Calculated properties

Task: estimate the DFT-LDA result for TiRhCuPb (space group F-43m).
Answer: atomic volume 15.4 Å^3/atom

Task: estimate the PET-OMAD-S (machine-learned potential) result for HfZrAu2 (space group P4mm).
Answer: atomic volume 19.1 Å^3/atom

Task: estimate the DFT-LDA result for La3YO (space group Pm-3m).
Answer: atomic volume 26.3 Å^3/atom

Q: What does LAK give for RhAl (space group P4/mmm)?
A: The atomic volume is 13.6 Å^3/atom.

Task: estimate the CHGNet 0.3.0 (machine-learned potential) result for fcc Ag (uniaxial [111] strain of +0.8%).
Answer: atomic volume 18.0 Å^3/atom
Experiment gives unstrained Ag (Fm-3m) a volume of 17.06 Å³/atom (diffraction).

Q: What does optB88-vdW give for In4AlN4Sb (space group R3m)?
A: The atomic volume is 18.5 Å^3/atom.

Q: What does MACE-MPA-0 (machine-learned potential) give for Cu2PbGe3As6 (space group P1)?
A: The atomic volume is 23.9 Å^3/atom.

Task: estimate the GGA-PBEsol result for AuAg (space group Pmmn).
Answer: atomic volume 16.8 Å^3/atom

Q: What does GGA-PBEsol give for tetragonal BaPbO3 (under biaxial strain of +2% in the (100) plane)?
A: The atomic volume is 16.0 Å^3/atom.
When unstrained BaPbO3 (C2/m) is measured, the volume is 15.47 Å³/atom (diffraction).

Task: estimate the r2SCAN meta-GGA result for MgAl2O4 (space group R3m).
Answer: atomic volume 9.4 Å^3/atom
Experimentally, MgAl2O4 (Fd-3m) has a volume of 9.42 Å³/atom (diffraction).

Q: What does DFT-LDA give for GaAl2P3 (space group P3m1) (under an applied pressure of 0.5 GPa)?
A: The atomic volume is 20.0 Å^3/atom.

Task: estimate the MACE-MPA-0 (machine-learned potential) result for CaAgP (space group P63/mmc).
Answer: atomic volume 21.2 Å^3/atom
As measured, CaAgP (P-62m) has a volume of 19.93 Å³/atom (diffraction).

Q: What does PET-MAD-S 1.6 (machine-learned potential) give for 4H-ZnS (uniaxial [11-20] strain of -1%)?
A: The atomic volume is 19.5 Å^3/atom.
Experiment gives unstrained ZnS (4-layer polytype, P63mc) a volume of 19.81 Å³/atom (diffraction).

Task: estimate the GGA-PBEsol result for Ta2NbIr (space group P42/mmc).
Answer: atomic volume 16.7 Å^3/atom

Task: estimate the HSE06 hybrid DFT result for CsZnP (space group P63/mmc).
Answer: atomic volume 28.7 Å^3/atom

Q: What does GFN1-xTB (tight binding) give for SnGeSi4 (space group P3m1)?
A: The atomic volume is 23.8 Å^3/atom.

Q: What does BEEF-vdW give for NiIn (space group P63/mmc)?
A: The atomic volume is 18.5 Å^3/atom.

Q: What does HSEsol give for Nb4Al3 (space group P6/mmm)?
A: The atomic volume is 16.3 Å^3/atom.

Q: What does HSE06 hybrid DFT give for HfZrGe2As2 (space group P4mm)?
A: The atomic volume is 18.5 Å^3/atom.

Q: What does r2SCAN meta-GGA give for In2SeBr4 (space group I4/mmm)?
A: The atomic volume is 34.9 Å^3/atom.

Q: What does WC give for Li3As (space group Fm-3m)?
A: The atomic volume is 14.2 Å^3/atom.
In the lab, Li3As (P63/mmc) shows a volume of 16.27 Å³/atom (diffraction).

Task: estimate the HSE06 hybrid DFT result for Mg2CdZnTe3Se (space group Pmm2).
Answer: atomic volume 31.0 Å^3/atom

Q: What does PET-OMAD-S (machine-learned potential) give for ordered CdS0.5Se0.5 (space group P-4m2) (under biaxial strain of +4.5% in the (110) plane)?
A: The atomic volume is 26.8 Å^3/atom.

Task: estimate the HSE06 hybrid DFT result for Mg2AlNbO6 (space group R3).
Answer: atomic volume 10.0 Å^3/atom